Compound  Symmetry  Case  experiment  Theory  Remark  Result
K2H6SiO6  R-3  -  -  PBEsol  doubtful  harmonic mean of the directional hole effective masses 4.595 m0
TiPtCu2  Cmcm  -  -  SevenNet-0 (machine-learned potential)  -  Hill shear modulus 20.78 GPa; isotropic Young's modulus in the Voigt–Reuss–Hill (VRH) scheme 59.28 GPa; Poisson's ratio (Hill) 0.426; isotropic aggregate V_P 3.827 km s⁻¹; polycrystalline shear wave velocity 1.373 km s⁻¹; Debye temperature derived from elastic moduli 193.0 K
In3AlP2Sb2  Pmm2  -  -  PBEsol  -  enthalpy of formation -0.1 eV atom⁻¹
Ba4Se2BrCl3  Cm  in the unit cell of Sr4Se2BrCl3  -  evGW0@r2SCAN  -  calculated direct band gap 4.708 eV
TaNiSi  F-43m  (001) in-plane biaxial strain of +2%, no out-of-plane cell relaxation  -  r2SCAN+rVV10  -  basal-plane ρλ 9.706 10⁻¹⁶ Ω m²; out-of-plane (c-axis) ρλ product 9.871 10⁻¹⁶ Ω m²; elastic strain energy 16.16 meV per atom; average in-plane stress (tensile positive) 8.327 GPa
RbAgAu2Se2  C2/m  -  -  LDA  -  cell volume per atom 26 A^3/atom
K2CaPbO4  P2/m  -  -  r²SCAN  -  lowest ω_opt(Γ) (< 0 if imaginary) 87.03 cm-1
Hf5Pt3  P-4m2  +3% strain along [001], no Poisson relaxation  -  PBEsol  -  density of electronic states g(E) within roughly 0.2 eV on either side of the Fermi level 0.731 states/eV per atom; elastic strain energy 17.09 meV per atom; σ (uniaxial, tension positive) 9.371 GPa
Ag2GaBSSe3  P1  under biaxial strain of +1% in the (001) plane  -  PBEsol  without LO-TO splitting  ω_max(Γ) 600 cm-1
Li7TaO6  R3  +2.4% strain along [0001], no Poisson relaxation  -  WC  -  elastic strain energy 2.715 meV per atom; σ (uniaxial, tension positive) 3.784 GPa
ScAlN2  P4/mmm  -  -  DD-PBE0  -  calculated band gap E_g 1.4 eV
GeSiN2O  Cm  -  -  AFQMC  -  atomisation energy per atom 5.458 eV atom⁻¹
MgGeN2  Cm  -  -  PBEsol  -  enthalpy of formation -0.6 eV atom⁻¹
Y3As2Bi  P-3m1  under biaxial strain of +0.8% in the (0001) plane  -  r²SCAN  -  lowest ω_opt(Γ) (< 0 if imaginary) 82.28 cm-1
In4GaP5  I-4  -  -  LDA  -  enthalpy of formation -0.3 eV atom⁻¹
L12 PdCu3  Pm-3m  -  -  r²SCAN  -  enthalpy of formation -0.1 eV atom⁻¹
Cd5SSeTe3  R3m  -  -  rev-vdW-DF2  doubtful: it includes the strain energy of another functional's geometry  enthalpy of formation -0.4 eV atom⁻¹
K2NiCl4  P4/mmm  -  -  PET-OMAD-S (machine-learned potential)  -  cell volume per atom 28 A^3/atom
In2AlP3  Cm  -  -  r²SCAN  -  cell volume per atom 21 A^3/atom
Ruddlesden-Popper Ba2SnO4  -  uniaxially strained by +3% along [100]  unstrained Ba2SnO4 (I4/mmm): volume = 16.17 Å³/atom (diffraction)  rigid-ion Morse (force field)  -  cell volume per atom 17 A^3/atom
Ba4Y3LuO10  Cm  -  -  MACE-MPA-0 (machine-learned potential)  -  polycrystalline shear wave velocity 2.626 km s⁻¹; Debye temperature derived from elastic moduli 327.4 K
Li2InBr3  P-4m2  at 4 GPa  -  BEEF-vdW  -  calculated direct band gap 3.228 eV
ZnCN2  R-3m  -  -  PBEsol  -  ⟨ε_∞⟩ 4.975; isotropic average of the lattice thermal conductivity tensor at 300 K 5.057 W m-1 K-1; lattice contribution to the thermal conductivity normal to the c axis at 300 K 4.082 W m-1 K-1; phonon thermal conductivity along the c-axis at 300 K 7.006 W m-1 K-1; directionally averaged lattice thermal conductivity at 300 K without isotope scattering 5.091 W m-1 K-1; n_avg (long-wavelength limit, mean over directions) 2.230
HfTa3C2As2  P3m1  -  -  HSEsol+SOC  -  density of electronic states g(E) within roughly 0.2 eV on either side of the Fermi level 0.190 states/eV per atom
Y2CN2O2  P-3m1  -  -  r2SCAN0  -  calculated band gap E_g 6.1 eV
In4NP2Sb  P3m1  -  -  TM  -  calculated band gap E_g 0.0 eV
Sc3Se2SF3  R32  -  -  PET-MAD-S 1.6+D3(BJ) (machine-learned potential)  -  cell volume per atom 15 A^3/atom
CuAgAl2Se4  I-4  -  -  PBEsol  doubtful  ⟨ε_∞⟩ 7.965; n_avg (long-wavelength limit, mean over directions) 2.822
BaSrCaFeO5  Imm2  -  -  PBEsol+SOC  -  density of electronic states g(E) within roughly 0.2 eV on either side of the Fermi level 0.412 states/eV per atom; maximum atom-resolved spin moment 2.307 Bohr magnetons; highest atom-resolved orbital moment m_L in absolute value 0.079 Bohr magnetons
SrCa3Ag6In2  R3m  -  -  HSE06  -  cell volume per atom 24 A^3/atom
Hg3ZnSTe3  R3m  -  -  PBEsol  -  lowest ω_opt(Γ) (< 0 if imaginary) 16.69 cm-1
MgSnF6  Fm-3m  -  -  LDA  without LO-TO splitting  ω_max(Γ) 671 cm-1